Computed values

PBE+U run on PbCoBO₄ (Pnma) finished: highest spin moment of any atom = 0.000 μB
HSE run on ordered Cd₀.₅Hg₀.₅MnS₂ (P3m1) (remark: not the ground state) finished: highest spin moment of any atom = 4.331 μB
r²SCAN run on Rb₂MnV₄O₁₃ (I4mm) finished: highest spin moment of any atom = 2.470 μB
GGA-PBE run on Sc₂Co₅B₄ (Pbam) finished: highest spin moment of any atom = 0.000 μB
r2SCAN+D3(BJ) run on NaEuGa₆ (P4/mmm) finished: highest spin moment of any atom = 6.408 μB
PBE+U run on FeAlBO₄ (Pnma) finished: highest spin moment of any atom = 3.750 μB
r²SCAN run on Cu₂Cr₃GaO₈ (R-3m) finished: highest spin moment of any atom = 2.800 μB
HSE run on MnS₂ (manganese disulfide) (Pa-3) finished: highest spin moment of any atom = 1.125 μB [expt.: MnS2 (pyrite, Pa-3): ordered moment = 5 μB (for Mn)]
r²SCAN run on CrTaO4 (Pmn21), spins alternating (001) planes finished: highest spin moment of any atom = 2.233 μB
DFT-LDA run on nickel orthosilicate spinel, opposite spins on successive (001) layers finished: highest spin moment of any atom = 1.541 μB [expt.: Ni2SiO4 (Pnma): ordered moment = 2.08 μB (for Ni, 2 K, neutron powder diffraction)]
GGA-PBE run on CrN (chromium nitride) (I4/mmm) finished: highest spin moment of any atom = 2.090 μB [expt.: CrN (orthorhombic antiferromagnetic, Pnma): ordered moment = 2.36 μB (for Cr, neutron diffraction)]
HSEsol run on cubic perovskite potassium manganese fluoride (Pm-3m) finished: highest spin moment of any atom = 4.210 μB [expt.: ordered moment = 5.1 μB (perovskite, for Mn, neutron diffraction)]
r²SCAN run on SrScCrO4 (Pnma) finished: highest spin moment of any atom = 2.740 μB
r²SCAN run on cubic K₂LiFeF₆ finished: highest spin moment of any atom = 4.280 μB
PBE+U run on Mn₂SeO₄F₂ (C2/c) finished: highest spin moment of any atom = 4.670 μB
r²SCAN run on FeCo₃Cu₃O₈ (R-3m) finished: highest spin moment of any atom = 4.100 μB
SCAN run on HfWTi₂O₈ (Cmm2) finished: highest spin moment of any atom = 0.874 μB
r²SCAN run on MnFeB₈ (P2/m) finished: highest spin moment of any atom = 0.673 μB
TASK run on CuAlCr4S8 (F-43m) finished: highest spin moment of any atom = 3.068 μB [expt.: ordered moment = 2.2 μB (for Cr, 2 K, powder neutron diffraction)]
DFT-LDA run on layered Li₂MnO₃, uniaxially strained by -1.6% along [010] finished: highest spin moment of any atom = 2.511 μB, elastic strain energy = 1.894 meV atom⁻¹, axial stress under uniaxial loading (tensile positive) = -4.462 GPa [expt.: unstrained Li2MnO3 (C2/m): ordered moment = 2.296 μB (single crystal, for Mn, 10 K, single-crystal neutron diffraction)]
PBE+U run on Eu₂RuRhGe₂ (Pmc2₁) finished: highest spin moment of any atom = 6.730 μB
PBE+U run on K₄MnCu₃F₁₂ (Cmmm) finished: highest spin moment of any atom = 4.520 μB
GGA-PBE run on double perovskite Ba₂NiMoO₆ finished: highest spin moment of any atom = 1.612 μB [expt.: ordered moment = 2.04 μB (for Ni, neutron powder diffraction)]
PBE+U run on MgCoGaO₄ (Imma) finished: highest spin moment of any atom = 0.000 μB
PBEsol+U run on NiO (nickel oxide) (R-3m) finished: highest spin moment of any atom = 1.694 μB [expt.: ordered moment = 2 μB (rhombohedral, for Ni, neutron diffraction)]
GGA-PBE run on EuPdPtAs₂ (P4/nmm), biaxially strained by +3% in the (001) plane, cell otherwise fixed finished: highest spin moment of any atom = 6.514 μB, elastic strain energy = 19.95 meV atom⁻¹, average in-plane normal stress (+ tensile, − compressive) = 5.160 GPa
r2SCAN+rVV10 run on FePS3 (C2/m) (remark: not the ground state) finished: highest spin moment of any atom = 3.386 μB [expt.: ordered moment = 4.52 μB (monoclinic layered, single crystal, for Fe, 2 K, single-crystal neutron diffraction)]
HSE run on CsKMnH₆ (F-43m) finished: highest spin moment of any atom = 2.403 μB
HSE run on defect antifluorite Li₆CoO₄ finished: highest spin moment of any atom = 2.636 μB
r²SCAN run on CdCr₂P₂O₁₀ (Fddd) finished: highest spin moment of any atom = 2.380 μB
DFT-LDA run on CaMnN₂ (P6₃/mmc), opposite spins on successive (0001) layers finished: highest spin moment of any atom = 2.639 μB
r²SCAN run on BaFe₂Si₂O₈ (P-3c1) finished: highest spin moment of any atom = 4.080 μB